{"compound": "W6PtAl", "space_group": "Pm-3", "method": "PBEsol", "shear modulus (VRH average) [GPa]": 149.1, "Hill-averaged Young's modulus [GPa]": 383.7, "second-order elastic constant C11 [GPa]": 601.5, "second-order elastic constant C12 [GPa]": 148.9, "second-order elastic constant C44 [GPa]": 112.1, "polycrystalline Poisson's ratio ν (Hill average)": 0.287}
{"compound": "Nb3Si2", "space_group": "P4/mbm", "system": "at 10 GPa", "method": "vdW-DF3-opt1", "remark": "doubtful: the average over energy may be far from the value at the Fermi level itself, and can even change the other way", "average DOS within approximately ±0.2 eV of the Fermi level [states/eV per atom]": 0.685}
{"compound": "Pd5PtSn8", "space_group": "P2/m", "method": "optB88-vdW", "average DOS within approximately ±0.4 eV of the Fermi level [states/eV per atom]": 0.368}
{"compound": "Rb2ZnSnTe4", "space_group": "I-42m", "method": "PBEsol", "harmonic average of the effective mass of holes over crystal directions [m0]": 0.651, "shear modulus (VRH average) [GPa]": 10.16, "Hill-averaged Young's modulus [GPa]": 25.85, "second-order elastic constant C11 [GPa]": 32.30, "second-order elastic constant C12 [GPa]": 12.27}
{"compound": "zinc-blende cadmium sulfide", "space_group": "F-43m", "system": "+2% uniaxial strain along [110]", "method": "PET-OMat-S (machine-learned potential)", "V/N [Å³/atom]": 26.3, "lab value": "unstrained CdS (F-43m): volume 24.81 Å³/atom (diffraction)"}
{"compound": "Zr3MoC4", "space_group": "I4/mmm", "method": "HISS", "V/N [Å³/atom]": 12.0}
{"compound": "K3SbBr6", "space_group": "Fm-3m", "method": "PET-OMat-S (machine-learned potential)", "V/N [Å³/atom]": 41.8}
{"compound": "In2AlNAs2", "space_group": "P-3m1", "method": "PET-OMAD-S (machine-learned potential)", "remark": "without LO-TO splitting", "highest phonon wavenumber at q = 0 (without LO–TO splitting) [cm⁻¹]": 238}
{"compound": "Mg6TiO8", "space_group": "Fm-3m", "system": "+1% uniaxial strain along [001]", "method": "PBEsol", "harmonic average of the effective mass of holes over crystal directions [m0]": 1.932, "strain energy Es [meV atom⁻¹]": 0.613, "stress along the uniaxial loading direction (positive for tension) [GPa]": 1.935}
{"compound": "In2AlPAs2", "space_group": "Pm", "system": "on the lattice of In2GaPAs2", "method": "r2SCAN", "calculated electronic band gap [eV]": 0.91}
{"compound": "Fe5Pt4Ni", "space_group": "P4/mmm", "system": "+1.5% uniaxial strain along [001], other dimensions held", "method": "HSE12s", "calculated electronic band gap [eV]": 0.00}
{"compound": "Sr2CoH5", "space_group": "I4mm", "method": "r2SCAN", "θD from elastic constants [K]": 405.4}